We ran DFT-r2SCAN on Ti2TaAu2N2 (P63/mmc) and found that its bulk modulus is 208 GPa.

We ran r²SCAN+U on Cd2 Co1 O6 Te1 (P2<sub>1</sub>/c, monoclinic) and found that its bulk modulus is 161 GPa.

Experiment gives S3 Sc1 Y1 (orthorhombic, Pna21) a density of 3.63 g/cm³ (single crystal, X-ray density). We ran DFT-r2SCAN on S3 Sc1 Y1 (Cmcm, orthorhombic) and found that its density is 3.69 g/cm³, its energy above competing phases is 10 meV/atom and its cohesive energy is 5.69 eV/atom.

We ran DFT-r2SCAN on the (001) facet of γ''-NbNi<sub>3</sub> (no spin) and found that its surface energy is 2.61 J/m2.

When PaNiRhGa2 (P4/nmm) is calculated with DFT-r2SCAN, the shear modulus is 44 GPa and the Young's modulus is 121 GPa.

When the (100) surface of Y5Rh4Ge10 (P4/mbm) is calculated with DFT-r2SCAN, the surface energy is 1.42 J/m2.

When Bi1 F1 Mg16 O31 Si7 (R3m, rhombohedral) (compare: mixture) is calculated with PBEsol against the same mixture relaxed again, the energy in PBEsol above the mixture of its competing phases is 72 meV per atom.

Measurements on BaSO4 (Pnma) find a volume of 14.44 Å³/atom (293 K, diffraction). When BaSO4 (Pnma) is calculated with DFT-PBEsol, the volume is 14.2 Å³/atom.

We ran DFT-r2SCAN on the (10-11) surface of Ta7N9 (P321) and found that its work function is 3.62 eV.

We ran DFT-r2SCAN on Mg2V2O7 (C2/c) and found that its shear modulus is 35 GPa and its Young's modulus is 88 GPa.

When Co15Ge2Si3 (Immm) is calculated with DFT-r2SCAN, the density is 8.49 g/cm³, the energy above competing phases is 15 meV/atom, the cohesive energy is 4.78 eV/atom and the states at Fermi level is 0.62 per eV per atom.

We ran DFT-r2SCAN on O6 Si2 Sn1 (C2, monoclinic) and found that its electron self-trapping energy is 0.35 eV, its depth of the self-trapped electron's level is 1.70 eV and its self-trapping energy of an electron on a metal or metalloid is 0.35 eV.

When the (001) facet of O7 S2 Si4 (C2, monoclinic) is calculated with DFT-r2SCAN, the work function is 7.43 eV.

Experiment gives PbO (P4/nmm) a smallest direct gap of 2.84 eV (300 K, optical absorption). Experiment gives PbO (litharge (α, tetragonal), P4/nmm) a band gap of 1.9 eV. Experiment gives PbO (phase not stated) a density of 9.53 g/cm³. When PbO (P4/ncc) is calculated with HSE06+D3, the calculated least direct gap is 2.59 eV, the calculated band gap with spin-orbit coupling is 2.24 eV, the density is 8.94 g/cm³ and the energy above competing phases is 31 meV/atom.

We ran DFT-r2SCAN on Ca2 Mo2 O12 Rb1 Re1 (C2/c, monoclinic) and found that its mean surface energy of the equilibrium shape is 0.27 J/m², its share of the equilibrium shape on its main form of face is 54 %, its flatness of the equilibrium shape is 2.8, its elongation of the equilibrium shape is 1.01, its sphericity of the equilibrium shape is 0.78 and its formation energy of a 5 nm particle is -2.453 eV per atom.

In experiments on Li3 N1 (P6/mmm), the density is 1.2954 g/cm³ (hexagonal). We ran DFT-r2SCAN on Li3 N1 (P6/mmm, hexagonal) and found that its density is 1.33 g/cm³, its energy above competing phases is -252 meV/atom and its cohesive energy is 2.83 eV/atom.

We ran DFT-r2SCAN on the (101) facet of Ca1 N2 Ti1 (Pmmn, orthorhombic) and found that its surface energy is 1.28 J/m2.

When Hf12 N13 (R-3, rhombohedral) is calculated with DFT-r2SCAN, the calculated band gap is 0.00 eV.

When Hf12Os9Ag5 (Cmmm) is calculated with DFT-r2SCAN, the bulk modulus is 186 GPa.

When the (100) facet of Cl12 Cr2 Na1 Tl3 V2 (P1, triclinic) is calculated with DFT-r2SCAN, the surface energy is 0.13 J/m2.

We ran the study of adsorption in BEEF-vdW (on RPBE's structures) on the (110) surface of Rh2AgSn (Fm-3m) (slab: large) and found that its spread of the adsorption energy of H2O over BEEF-vdW's ensemble is 0.16 eV, its spread of the adsorption energy of NH3 over BEEF-vdW's ensemble is 0.20 eV and its spread of the adsorption energy of H2O less that of NH3 over BEEF-vdW's ensemble is 0.08 eV.

When Rh3PbSn2 (P6/mmm) (no spin) is calculated with DFT-r2SCAN, the volume is 19.9 Å³/atom.

When CaYAlO4 (Aem2) is calculated with G0W0 from r²SCAN (with r²SCAN's spin-orbit coupling added), the calculated least direct gap by G0W0 with spin-orbit coupling is 6.54 eV and the calculated excess of the least direct gap over the band gap by G0W0 with spin-orbit coupling is 0.00 eV.

When Ga11 In12 P23 Si2 (P1, triclinic) is calculated with r²SCANh, the net moment is 0.00 μB/atom.

When CaO (I4/m) is calculated with r²SCAN, averaged at 300 K, over all directions, the mean hole mass is 1.39 mₑ.

When Fe2 O9 Te3 (Pnma, orthorhombic) is calculated with DFT-r2SCAN, the lead of parallel spins over the best other order is -103 meV per magnetic atom.

When the (1-11) facet of As5 Mg2 Sn2 Tl1 (P1, triclinic) is calculated with r²SCAN+rVV10 (remark: may be polar), the surface energy is 0.76 J/m2.

When N4 Sc1 Ti5 (Pmmm, orthorhombic) is calculated with DFT-r2SCAN, the density is 4.77 g/cm³, the energy above competing phases is 26 meV/atom, the cohesive energy is 6.35 eV/atom and the states at Fermi level is 0.45 per eV per atom.

We ran DFT-HSE06 on Ga1 Ge2 Si15 Te2 (C2/m, monoclinic) and found that its calculated band gap is 0.88 eV.

When Cs2 Ga1 In1 Se4 (C2, monoclinic) is calculated with DFT-r2SCAN, the density is 4.32 g/cm³, the energy above competing phases is 34 meV/atom and the cohesive energy is 3.23 eV/atom.

We ran DFT-HSE06 on Ag1 K2 Sb1 (Cmcm, orthorhombic) and found that its calculated least direct gap is 1.95 eV.

We ran DFT-r2SCAN on the (110) facet of Bi1 O7 Y3 (Cmcm, orthorhombic) (remark: may be polar) and found that its surface energy is 1.11 J/m2.